In experiments on Ta4N5 (I4/m), a = 6.835, c = 4.272 Å. When Ta4N5 (I4/m) is calculated with PBEsol, the a is 6.827 Å, the lattice parameter c is 4.262 Å, the theoretical density is 13.27 g/cm³, the mean nearest-neighbor separation is 2.100 Å, the shortest N–neighbor distance in the first coordination shell is 2.070 Å and the d_max from N to its first coordination shell is 2.207 Å. In the lab, WK2O4 (C2/m) shows a = 12.39, b = 6.105, c = 7.56 Å (crystal structure determination, on the paper's own axes). In the lab, WK2O4 (monoclinic, C2/m) at ambient pressure shows a density of 4.208 g/cm³. We ran PBEsol on WK2O4 (C2/m, no. 12) (at 6 GPa) and found that its a is 11.92 Å, its unit-cell edge length b is 5.703 Å, its lattice parameter c is 6.892 Å, its theoretical density is 4.952 g/cm³, its mean nearest-neighbor separation is 2.006 Å and its shortest O–neighbor distance in the first coordination shell is 1.778 Å. We ran PBE on AuScZn2 (Fm-3m) and found that its a is 6.425 Å, its theoretical density is 9.333 g/cm³ and its mean nearest-neighbor separation is 2.782 Å. When Cr2GaCuSe6 (R3, no. 146) (+0.5% uniaxial strain along [0001]) is calculated with PBEsol, the a is 6.348 Å, the lattice parameter c is 16.62 Å, the theoretical density is 6.106 g/cm³, the mean nearest-neighbor separation is 2.410 Å, the shortest Cr–neighbor distance in the first coordination shell is 2.425 Å and the d_max from Cr to its first coordination shell is 2.515 Å. We ran PBEsol on Ge4SSeTe2 (Pm, no. 6) (-1.5% biaxial strain in the (010) plane) and found that its a is 4.089 Å, its unit-cell edge length b is 4.033 Å, its lattice parameter c is 11.29 Å, its theoretical density is 5.867 g/cm³, its mean nearest-neighbor separation is 2.654 Å and its shortest Se–neighbor distance in the first coordination shell is 2.628 Å. When Zn3PBi (Pmm2, no. 25) is calculated with PBEsol, the a is 3.896 Å, the unit-cell edge length b is 4.197 Å, the lattice parameter c is 6.591 Å, the theoretical density is 6.718 g/cm³, the mean nearest-neighbor separation is 2.508 Å and the shortest P–neighbor distance in the first coordination shell is 2.409 Å. In the lab, PbAu2P2 (Cmcm) shows a = 3.236, b = 11.371, c = 11.218 Å (X-ray diffraction, on the paper's own axes). When PbAu2P2 (Cmcm, no. 63) (+0.75% biaxial strain in the (001) plane) is calculated with PBEsol, the a is 3.255 Å, the unit-cell edge length b is 11.48 Å, the lattice parameter c is 11.16 Å, the theoretical density is 10.57 g/cm³, the mean nearest-neighbor separation is 2.397 Å and the shortest Pb–neighbor distance in the first coordination shell is 2.900 Å. When Ir6ZrCaSi4 (P6/mmm, no. 191) is calculated with PBE, the a is 5.500 Å, the lattice parameter c is 7.415 Å, the theoretical density is 11.94 g/cm³ and the mean nearest-neighbor separation is 2.551 Å.